{"formula": "stannite Cu2HgGeTe4", "sg": "I-42m", "xc": "DFT-r2SCAN", "remark": "without scattering by electrons", "lattice thermal conductivity along a at 300 K by the Boltzmann equation in r2SCAN [W/(m K)]": 2.75, "lattice thermal conductivity along b at 300 K by the Boltzmann equation in r2SCAN [W/(m K)]": 2.75, "lattice thermal conductivity along c at 300 K by the Boltzmann equation in r2SCAN [W/(m K)]": 2.21, "mean lattice thermal conductivity with one isotope of each element at 300 K by the Boltzmann equation in r2SCAN [W/(m K)]": 2.59, "lattice thermal conductivity in its best direction at 300 K by the Boltzmann equation in r2SCAN [W/(m K)]": 2.75}
{"formula": "Mg3Ga2Se6", "sg": "No. 146", "xc": "r²SCAN+rVV10", "lattice thermal conductivity along a at 300 K by the Boltzmann equation in r2SCAN [W/(m K)]": 4.14, "lattice thermal conductivity along b at 300 K by the Boltzmann equation in r2SCAN [W/(m K)]": 4.14, "lattice thermal conductivity along c at 300 K by the Boltzmann equation in r2SCAN [W/(m K)]": 4.47, "free path beyond which half of the heat is carried at 300 K by the Boltzmann equation in r2SCAN [nm]": 81.6, "mean lattice thermal conductivity with one isotope of each element at 300 K by the Boltzmann equation in r2SCAN [W/(m K)]": 4.32, "share of the heat-carrying phonons' scattering that is by four-phonon collisions at 300 K by the Boltzmann equation in r2SCAN [%]": 8.0}
{"formula": "HgBeTe2", "sg": "No. 122", "xc": "DFT-r2SCAN", "lattice thermal conductivity along a at 300 K by the Boltzmann equation in r2SCAN [W/(m K)]": 1.75, "lattice thermal conductivity along b at 300 K by the Boltzmann equation in r2SCAN [W/(m K)]": 1.75, "lattice thermal conductivity along c at 300 K by the Boltzmann equation in r2SCAN [W/(m K)]": 1.59, "free path beyond which half of the heat is carried at 300 K by the Boltzmann equation in r2SCAN [nm]": 130.9, "mean lattice thermal conductivity with one isotope of each element at 300 K by the Boltzmann equation in r2SCAN [W/(m K)]": 1.70, "share of the heat-carrying phonons' scattering that is by four-phonon collisions at 300 K by the Boltzmann equation in r2SCAN [%]": 21.7}
{"formula": "Ga2MoO6", "sg": "No. 136", "xc": "DFT-r2SCAN", "lattice thermal conductivity along a at 300 K by the Boltzmann equation in r2SCAN [W/(m K)]": 4.89, "lattice thermal conductivity along b at 300 K by the Boltzmann equation in r2SCAN [W/(m K)]": 4.89, "lattice thermal conductivity along c at 300 K by the Boltzmann equation in r2SCAN [W/(m K)]": 4.21, "free path beyond which half of the heat is carried at 300 K by the Boltzmann equation in r2SCAN [nm]": 6.2, "mean lattice thermal conductivity with one isotope of each element at 300 K by the Boltzmann equation in r2SCAN [W/(m K)]": 4.69, "share of the heat-carrying phonons' scattering that is by four-phonon collisions at 300 K by the Boltzmann equation in r2SCAN [%]": 11.1}
{"formula": "samarium orthotantalate", "sg": "No. 13", "xc": "DFT-r2SCAN", "lattice thermal conductivity along a at 300 K by the Boltzmann equation in r2SCAN [W/(m K)]": 8.11, "lattice thermal conductivity along b at 300 K by the Boltzmann equation in r2SCAN [W/(m K)]": 5.79, "lattice thermal conductivity along c at 300 K by the Boltzmann equation in r2SCAN [W/(m K)]": 8.23, "free path beyond which half of the heat is carried at 300 K by the Boltzmann equation in r2SCAN [nm]": 36.2, "mean lattice thermal conductivity with one isotope of each element at 300 K by the Boltzmann equation in r2SCAN [W/(m K)]": 7.47, "share of the heat-carrying phonons' scattering that is by four-phonon collisions at 300 K by the Boltzmann equation in r2SCAN [%]": 4.0}
{"formula": "GaGeSe", "sg": "No. 166", "xc": "r²SCAN+rVV10", "lattice thermal conductivity along a at 300 K by the Boltzmann equation in r2SCAN [W/(m K)]": 19.70, "lattice thermal conductivity along b at 300 K by the Boltzmann equation in r2SCAN [W/(m K)]": 19.70, "lattice thermal conductivity along c at 300 K by the Boltzmann equation in r2SCAN [W/(m K)]": 2.19, "free path beyond which half of the heat is carried at 300 K by the Boltzmann equation in r2SCAN [nm]": 94.0, "mean lattice thermal conductivity with one isotope of each element at 300 K by the Boltzmann equation in r2SCAN [W/(m K)]": 14.65, "share of the heat-carrying phonons' scattering that is by four-phonon collisions at 300 K by the Boltzmann equation in r2SCAN [%]": 6.8}
{"formula": "2H-LiNbS2", "xc": "DFT-r2SCAN", "lattice thermal conductivity along a at 300 K by the Boltzmann equation in r2SCAN [W/(m K)]": 19.27, "lattice thermal conductivity along b at 300 K by the Boltzmann equation in r2SCAN [W/(m K)]": 19.27, "lattice thermal conductivity along c at 300 K by the Boltzmann equation in r2SCAN [W/(m K)]": 2.58, "free path beyond which half of the heat is carried at 300 K by the Boltzmann equation in r2SCAN [nm]": 32.3, "mean lattice thermal conductivity with one isotope of each element at 300 K by the Boltzmann equation in r2SCAN [W/(m K)]": 13.85, "share of the heat-carrying phonons' scattering that is by four-phonon collisions at 300 K by the Boltzmann equation in r2SCAN [%]": 8.0}
{"formula": "Ca6PbO8", "sg": "No. 225", "xc": "DFT-r2SCAN", "lattice thermal conductivity along a at 300 K by the Boltzmann equation in r2SCAN [W/(m K)]": 7.67, "lattice thermal conductivity along b at 300 K by the Boltzmann equation in r2SCAN [W/(m K)]": 7.67, "lattice thermal conductivity along c at 300 K by the Boltzmann equation in r2SCAN [W/(m K)]": 7.67, "free path beyond which half of the heat is carried at 300 K by the Boltzmann equation in r2SCAN [nm]": 61.3, "mean lattice thermal conductivity with one isotope of each element at 300 K by the Boltzmann equation in r2SCAN [W/(m K)]": 7.73, "share of the heat-carrying phonons' scattering that is by four-phonon collisions at 300 K by the Boltzmann equation in r2SCAN [%]": 4.6}
{"formula": "Cu2MgSiTe4", "sg": "No. 121", "xc": "r²SCAN+rVV10", "lattice thermal conductivity along a at 300 K by the Boltzmann equation in r2SCAN [W/(m K)]": 6.52, "lattice thermal conductivity along b at 300 K by the Boltzmann equation in r2SCAN [W/(m K)]": 6.52, "lattice thermal conductivity along c at 300 K by the Boltzmann equation in r2SCAN [W/(m K)]": 5.19, "free path beyond which half of the heat is carried at 300 K by the Boltzmann equation in r2SCAN [nm]": 108.1, "mean lattice thermal conductivity with one isotope of each element at 300 K by the Boltzmann equation in r2SCAN [W/(m K)]": 6.20, "share of the heat-carrying phonons' scattering that is by four-phonon collisions at 300 K by the Boltzmann equation in r2SCAN [%]": 17.8}
{"formula": "SrSc2F8", "sg": "No. 12", "xc": "DFT-r2SCAN", "lattice thermal conductivity along a at 300 K by the Boltzmann equation in r2SCAN [W/(m K)]": 3.38, "lattice thermal conductivity along b at 300 K by the Boltzmann equation in r2SCAN [W/(m K)]": 2.69, "lattice thermal conductivity along c at 300 K by the Boltzmann equation in r2SCAN [W/(m K)]": 3.47, "free path beyond which half of the heat is carried at 300 K by the Boltzmann equation in r2SCAN [nm]": 4.3, "mean lattice thermal conductivity with one isotope of each element at 300 K by the Boltzmann equation in r2SCAN [W/(m K)]": 3.11, "share of the heat-carrying phonons' scattering that is by four-phonon collisions at 300 K by the Boltzmann equation in r2SCAN [%]": 10.0}
{"formula": "ringwoodite (dimagnesium silicate)", "xc": "DFT-r2SCAN", "lattice thermal conductivity along a at 300 K by the Boltzmann equation in r2SCAN [W/(m K)]": 33.37, "lattice thermal conductivity along b at 300 K by the Boltzmann equation in r2SCAN [W/(m K)]": 33.37, "lattice thermal conductivity along c at 300 K by the Boltzmann equation in r2SCAN [W/(m K)]": 33.37, "free path beyond which half of the heat is carried at 300 K by the Boltzmann equation in r2SCAN [nm]": 60.7, "mean lattice thermal conductivity with one isotope of each element at 300 K by the Boltzmann equation in r2SCAN [W/(m K)]": 34.49, "share of the heat-carrying phonons' scattering that is by four-phonon collisions at 300 K by the Boltzmann equation in r2SCAN [%]": 3.4, "lab value": "Mg2SiO4 (forsterite, Pnma): thermal conductivity 3 W/(m K) (ceramic, approximate typical value), thermal conductivity 5.12 W/(m K) (average over directions)"}
{"formula": "SrZnSnSe4", "sg": "No. 40", "xc": "DFT-r2SCAN", "lattice thermal conductivity along a at 300 K by the Boltzmann equation in r2SCAN [W/(m K)]": 1.14, "lattice thermal conductivity along b at 300 K by the Boltzmann equation in r2SCAN [W/(m K)]": 1.40, "lattice thermal conductivity along c at 300 K by the Boltzmann equation in r2SCAN [W/(m K)]": 1.78, "free path beyond which half of the heat is carried at 300 K by the Boltzmann equation in r2SCAN [nm]": 27.8, "mean lattice thermal conductivity with one isotope of each element at 300 K by the Boltzmann equation in r2SCAN [W/(m K)]": 1.45, "share of the heat-carrying phonons' scattering that is by four-phonon collisions at 300 K by the Boltzmann equation in r2SCAN [%]": 6.4}
{"formula": "chalcopyrite MgSiAs2", "sg": "I-42d", "xc": "DFT-r2SCAN", "lattice thermal conductivity along a at 300 K by the Boltzmann equation in r2SCAN [W/(m K)]": 21.06, "lattice thermal conductivity along b at 300 K by the Boltzmann equation in r2SCAN [W/(m K)]": 21.06, "lattice thermal conductivity along c at 300 K by the Boltzmann equation in r2SCAN [W/(m K)]": 21.37, "free path beyond which half of the heat is carried at 300 K by the Boltzmann equation in r2SCAN [nm]": 233.7, "mean lattice thermal conductivity with one isotope of each element at 300 K by the Boltzmann equation in r2SCAN [W/(m K)]": 21.40, "share of the heat-carrying phonons' scattering that is by four-phonon collisions at 300 K by the Boltzmann equation in r2SCAN [%]": 10.3}
{"formula": "CaCd2As2", "sg": "P-3m1", "xc": "DFT-r2SCAN", "lattice thermal conductivity along a at 300 K by the Boltzmann equation in r2SCAN [W/(m K)]": 2.54, "lattice thermal conductivity along b at 300 K by the Boltzmann equation in r2SCAN [W/(m K)]": 2.54, "lattice thermal conductivity along c at 300 K by the Boltzmann equation in r2SCAN [W/(m K)]": 2.09, "free path beyond which half of the heat is carried at 300 K by the Boltzmann equation in r2SCAN [nm]": 39.2, "mean lattice thermal conductivity with one isotope of each element at 300 K by the Boltzmann equation in r2SCAN [W/(m K)]": 2.40, "share of the heat-carrying phonons' scattering that is by four-phonon collisions at 300 K by the Boltzmann equation in r2SCAN [%]": 7.9}
{"formula": "CaNb2O4", "sg": "No. 57", "xc": "DFT-r2SCAN", "lattice thermal conductivity along a at 300 K by the Boltzmann equation in r2SCAN [W/(m K)]": 34.39, "lattice thermal conductivity along b at 300 K by the Boltzmann equation in r2SCAN [W/(m K)]": 11.41, "lattice thermal conductivity along c at 300 K by the Boltzmann equation in r2SCAN [W/(m K)]": 32.03, "free path beyond which half of the heat is carried at 300 K by the Boltzmann equation in r2SCAN [nm]": 68.2, "mean lattice thermal conductivity with one isotope of each element at 300 K by the Boltzmann equation in r2SCAN [W/(m K)]": 26.48, "share of the heat-carrying phonons' scattering that is by four-phonon collisions at 300 K by the Boltzmann equation in r2SCAN [%]": 3.3}
{"formula": "Zn2Si2SbAs3", "sg": "No. 5", "xc": "DFT-r2SCAN", "lattice thermal conductivity along a at 300 K by the Boltzmann equation in r2SCAN [W/(m K)]": 16.49, "lattice thermal conductivity along b at 300 K by the Boltzmann equation in r2SCAN [W/(m K)]": 15.78, "lattice thermal conductivity along c at 300 K by the Boltzmann equation in r2SCAN [W/(m K)]": 17.44, "free path beyond which half of the heat is carried at 300 K by the Boltzmann equation in r2SCAN [nm]": 224.7, "mean lattice thermal conductivity with one isotope of each element at 300 K by the Boltzmann equation in r2SCAN [W/(m K)]": 17.11, "share of the heat-carrying phonons' scattering that is by four-phonon collisions at 300 K by the Boltzmann equation in r2SCAN [%]": 9.5}
{"formula": "CuIn3Se5", "sg": "No. 1", "xc": "r²SCAN+rVV10", "lattice thermal conductivity along a at 300 K by the Boltzmann equation in r2SCAN [W/(m K)]": 3.07, "lattice thermal conductivity along b at 300 K by the Boltzmann equation in r2SCAN [W/(m K)]": 3.21, "lattice thermal conductivity along c at 300 K by the Boltzmann equation in r2SCAN [W/(m K)]": 3.59, "free path beyond which half of the heat is carried at 300 K by the Boltzmann equation in r2SCAN [nm]": 80.3, "mean lattice thermal conductivity with one isotope of each element at 300 K by the Boltzmann equation in r2SCAN [W/(m K)]": 3.29, "share of the heat-carrying phonons' scattering that is by four-phonon collisions at 300 K by the Boltzmann equation in r2SCAN [%]": 12.0}
{"formula": "Sr3UN4", "sg": "No. 42", "xc": "DFT-r2SCAN", "lattice thermal conductivity along a at 300 K by the Boltzmann equation in r2SCAN [W/(m K)]": 4.93, "lattice thermal conductivity along b at 300 K by the Boltzmann equation in r2SCAN [W/(m K)]": 6.51, "lattice thermal conductivity along c at 300 K by the Boltzmann equation in r2SCAN [W/(m K)]": 4.07, "free path beyond which half of the heat is carried at 300 K by the Boltzmann equation in r2SCAN [nm]": 45.5, "mean lattice thermal conductivity with one isotope of each element at 300 K by the Boltzmann equation in r2SCAN [W/(m K)]": 5.18, "share of the heat-carrying phonons' scattering that is by four-phonon collisions at 300 K by the Boltzmann equation in r2SCAN [%]": 13.6}
{"formula": "Zn2Ge2AsP3", "sg": "C2", "xc": "DFT-r2SCAN", "lattice thermal conductivity along a at 300 K by the Boltzmann equation in r2SCAN [W/(m K)]": 27.49, "lattice thermal conductivity along b at 300 K by the Boltzmann equation in r2SCAN [W/(m K)]": 25.81, "lattice thermal conductivity along c at 300 K by the Boltzmann equation in r2SCAN [W/(m K)]": 29.73, "free path beyond which half of the heat is carried at 300 K by the Boltzmann equation in r2SCAN [nm]": 360.3, "mean lattice thermal conductivity with one isotope of each element at 300 K by the Boltzmann equation in r2SCAN [W/(m K)]": 29.47, "share of the heat-carrying phonons' scattering that is by four-phonon collisions in r2SCAN at 300 K [%]": 7.32}
{"formula": "Ba2Ca(BO3)2", "sg": "C2/m", "xc": "DFT-r2SCAN", "lattice thermal conductivity along a at 300 K by the Boltzmann equation in r2SCAN [W/(m K)]": 3.22, "lattice thermal conductivity along b at 300 K by the Boltzmann equation in r2SCAN [W/(m K)]": 2.44, "lattice thermal conductivity along c at 300 K by the Boltzmann equation in r2SCAN [W/(m K)]": 2.24, "free path beyond which half of the heat is carried at 300 K by the Boltzmann equation in r2SCAN [nm]": 17.2, "mean lattice thermal conductivity with one isotope of each element at 300 K by the Boltzmann equation in r2SCAN [W/(m K)]": 2.67, "share of the heat-carrying phonons' scattering that is by four-phonon collisions at 300 K by the Boltzmann equation in r2SCAN [%]": 12.9}
{"formula": "LiGe3SbTe5", "sg": "No. 160", "xc": "r²SCAN+rVV10", "lattice thermal conductivity along a at 300 K by the Boltzmann equation in r2SCAN [W/(m K)]": 1.26, "lattice thermal conductivity along b at 300 K by the Boltzmann equation in r2SCAN [W/(m K)]": 1.26, "lattice thermal conductivity along c at 300 K by the Boltzmann equation in r2SCAN [W/(m K)]": 0.48, "free path beyond which half of the heat is carried at 300 K by the Boltzmann equation in r2SCAN [nm]": 6.8, "mean lattice thermal conductivity with one isotope of each element at 300 K by the Boltzmann equation in r2SCAN [W/(m K)]": 1.01, "share of the heat-carrying phonons' scattering that is by four-phonon collisions at 300 K by the Boltzmann equation in r2SCAN [%]": 14.6}
{"formula": "distrontium stannate", "sg": "No. 74", "xc": "DFT-r2SCAN", "lattice thermal conductivity along a at 300 K by the Boltzmann equation in r2SCAN [W/(m K)]": 5.63, "lattice thermal conductivity along b at 300 K by the Boltzmann equation in r2SCAN [W/(m K)]": 4.46, "lattice thermal conductivity along c at 300 K by the Boltzmann equation in r2SCAN [W/(m K)]": 4.59, "free path beyond which half of the heat is carried at 300 K by the Boltzmann equation in r2SCAN [nm]": 62.5, "mean lattice thermal conductivity with one isotope of each element at 300 K by the Boltzmann equation in r2SCAN [W/(m K)]": 4.92, "share of the heat-carrying phonons' scattering that is by four-phonon collisions at 300 K by the Boltzmann equation in r2SCAN [%]": 4.2}
{"formula": "MgSc2Te4", "sg": "No. 227", "xc": "DFT-r2SCAN", "lattice thermal conductivity along a at 300 K by the Boltzmann equation in r2SCAN [W/(m K)]": 4.05, "lattice thermal conductivity along b at 300 K by the Boltzmann equation in r2SCAN [W/(m K)]": 4.05, "lattice thermal conductivity along c at 300 K by the Boltzmann equation in r2SCAN [W/(m K)]": 4.05, "free path beyond which half of the heat is carried at 300 K by the Boltzmann equation in r2SCAN [nm]": 92.9, "mean lattice thermal conductivity with one isotope of each element at 300 K by the Boltzmann equation in r2SCAN [W/(m K)]": 4.13, "share of the heat-carrying phonons' scattering that is by four-phonon collisions at 300 K by the Boltzmann equation in r2SCAN [%]": 11.5}
{"formula": "Ba3Zn2P4", "sg": "No. 12", "xc": "DFT-r2SCAN", "remark": "without scattering by electrons", "lattice thermal conductivity along a at 300 K by the Boltzmann equation in r2SCAN [W/(m K)]": 1.89, "lattice thermal conductivity along b at 300 K by the Boltzmann equation in r2SCAN [W/(m K)]": 2.47, "lattice thermal conductivity along c at 300 K by the Boltzmann equation in r2SCAN [W/(m K)]": 1.73, "mean lattice thermal conductivity with one isotope of each element at 300 K by the Boltzmann equation in r2SCAN [W/(m K)]": 2.07, "lattice thermal conductivity in its best direction at 300 K by the Boltzmann equation in r2SCAN [W/(m K)]": 2.47}
{"formula": "MgZn2S3", "sg": "No. 36", "xc": "r²SCAN+rVV10", "lattice thermal conductivity along a at 300 K by the Boltzmann equation in r2SCAN [W/(m K)]": 14.56, "lattice thermal conductivity along b at 300 K by the Boltzmann equation in r2SCAN [W/(m K)]": 15.52, "lattice thermal conductivity along c at 300 K by the Boltzmann equation in r2SCAN [W/(m K)]": 17.01, "free path beyond which half of the heat is carried at 300 K by the Boltzmann equation in r2SCAN [nm]": 261.8, "mean lattice thermal conductivity with one isotope of each element at 300 K by the Boltzmann equation in r2SCAN [W/(m K)]": 16.20, "share of the heat-carrying phonons' scattering that is by four-phonon collisions at 300 K by the Boltzmann equation in r2SCAN [%]": 11.0}
{"formula": "cesium metazirconate", "sg": "No. 63", "xc": "DFT-r2SCAN", "lattice thermal conductivity along a at 300 K by the Boltzmann equation in r2SCAN [W/(m K)]": 0.74, "lattice thermal conductivity along b at 300 K by the Boltzmann equation in r2SCAN [W/(m K)]": 0.99, "lattice thermal conductivity along c at 300 K by the Boltzmann equation in r2SCAN [W/(m K)]": 3.34, "free path beyond which half of the heat is carried at 300 K by the Boltzmann equation in r2SCAN [nm]": 3.7, "mean lattice thermal conductivity with one isotope of each element at 300 K by the Boltzmann equation in r2SCAN [W/(m K)]": 1.71, "share of the heat-carrying phonons' scattering that is by four-phonon collisions at 300 K by the Boltzmann equation in r2SCAN [%]": 23.9}
{"formula": "BaTh2S5", "sg": "No. 14", "xc": "r²SCAN+rVV10", "lattice thermal conductivity along a at 300 K by the Boltzmann equation in r2SCAN [W/(m K)]": 2.28, "lattice thermal conductivity along b at 300 K by the Boltzmann equation in r2SCAN [W/(m K)]": 2.39, "lattice thermal conductivity along c at 300 K by the Boltzmann equation in r2SCAN [W/(m K)]": 2.08, "free path beyond which half of the heat is carried at 300 K by the Boltzmann equation in r2SCAN [nm]": 49.7, "mean lattice thermal conductivity with one isotope of each element at 300 K by the Boltzmann equation in r2SCAN [W/(m K)]": 2.25, "share of the heat-carrying phonons' scattering that is by four-phonon collisions at 300 K by the Boltzmann equation in r2SCAN [%]": 4.6}
{"formula": "YBiSe3", "sg": "No. 160", "xc": "r²SCAN+rVV10", "lattice thermal conductivity along a at 300 K by the Boltzmann equation in r2SCAN [W/(m K)]": 3.93, "lattice thermal conductivity along b at 300 K by the Boltzmann equation in r2SCAN [W/(m K)]": 3.93, "free path beyond which half of the heat is carried at 300 K by the Boltzmann equation in r2SCAN [nm]": 40.1, "share of the heat-carrying phonons' scattering that is by four-phonon collisions at 300 K by the Boltzmann equation in r2SCAN [%]": 6.5, "lattice thermal conductivity in its best direction at 300 K by the Boltzmann equation in r2SCAN [W/(m K)]": 3.93}
{"formula": "ZnSnSbP", "sg": "Cc", "xc": "r²SCAN+rVV10", "lattice thermal conductivity along a at 300 K by the Boltzmann equation in r2SCAN [W/(m K)]": 13.42, "lattice thermal conductivity along b at 300 K by the Boltzmann equation in r2SCAN [W/(m K)]": 13.16, "lattice thermal conductivity along c at 300 K by the Boltzmann equation in r2SCAN [W/(m K)]": 13.51, "free path beyond which half of the heat is carried at 300 K by the Boltzmann equation in r2SCAN [nm]": 180.2, "mean lattice thermal conductivity with one isotope of each element at 300 K by the Boltzmann equation in r2SCAN [W/(m K)]": 14.09, "share of the heat-carrying phonons' scattering that is by four-phonon collisions at 300 K by the Boltzmann equation in r2SCAN [%]": 13.0}
{"formula": "lithium metagallate", "sg": "No. 33", "xc": "DFT-r2SCAN", "lattice thermal conductivity along a at 300 K by the Boltzmann equation in r2SCAN [W/(m K)]": 21.96, "lattice thermal conductivity along b at 300 K by the Boltzmann equation in r2SCAN [W/(m K)]": 20.05, "lattice thermal conductivity along c at 300 K by the Boltzmann equation in r2SCAN [W/(m K)]": 23.24, "free path beyond which half of the heat is carried at 300 K by the Boltzmann equation in r2SCAN [nm]": 124.6, "mean lattice thermal conductivity with one isotope of each element at 300 K by the Boltzmann equation in r2SCAN [W/(m K)]": 22.19, "share of the heat-carrying phonons' scattering that is by four-phonon collisions at 300 K by the Boltzmann equation in r2SCAN [%]": 3.7, "lab value": "thermal conductivity 17 W/(m K) (single crystal, 295 K, 3-omega)"}
{"formula": "tetragonal TmAgTe2", "xc": "DFT-r2SCAN", "lattice thermal conductivity along a at 300 K by the Boltzmann equation in r2SCAN [W/(m K)]": 1.12, "lattice thermal conductivity along b at 300 K by the Boltzmann equation in r2SCAN [W/(m K)]": 1.12, "lattice thermal conductivity along c at 300 K by the Boltzmann equation in r2SCAN [W/(m K)]": 1.11, "free path beyond which half of the heat is carried at 300 K by the Boltzmann equation in r2SCAN [nm]": 33.6, "mean lattice thermal conductivity with one isotope of each element at 300 K by the Boltzmann equation in r2SCAN [W/(m K)]": 1.12, "share of the heat-carrying phonons' scattering that is by four-phonon collisions at 300 K by the Boltzmann equation in r2SCAN [%]": 13.0}
{"formula": "ordered In0.5Al0.5N", "sg": "No. 33", "xc": "DFT-r2SCAN", "lattice thermal conductivity along a at 300 K by the Boltzmann equation in r2SCAN [W/(m K)]": 49.84, "lattice thermal conductivity along b at 300 K by the Boltzmann equation in r2SCAN [W/(m K)]": 53.94, "lattice thermal conductivity along c at 300 K by the Boltzmann equation in r2SCAN [W/(m K)]": 52.63, "free path beyond which half of the heat is carried at 300 K by the Boltzmann equation in r2SCAN [nm]": 600.9, "mean lattice thermal conductivity with one isotope of each element at 300 K by the Boltzmann equation in r2SCAN [W/(m K)]": 52.39, "share of the heat-carrying phonons' scattering that is by four-phonon collisions at 300 K by the Boltzmann equation in r2SCAN [%]": 3.0}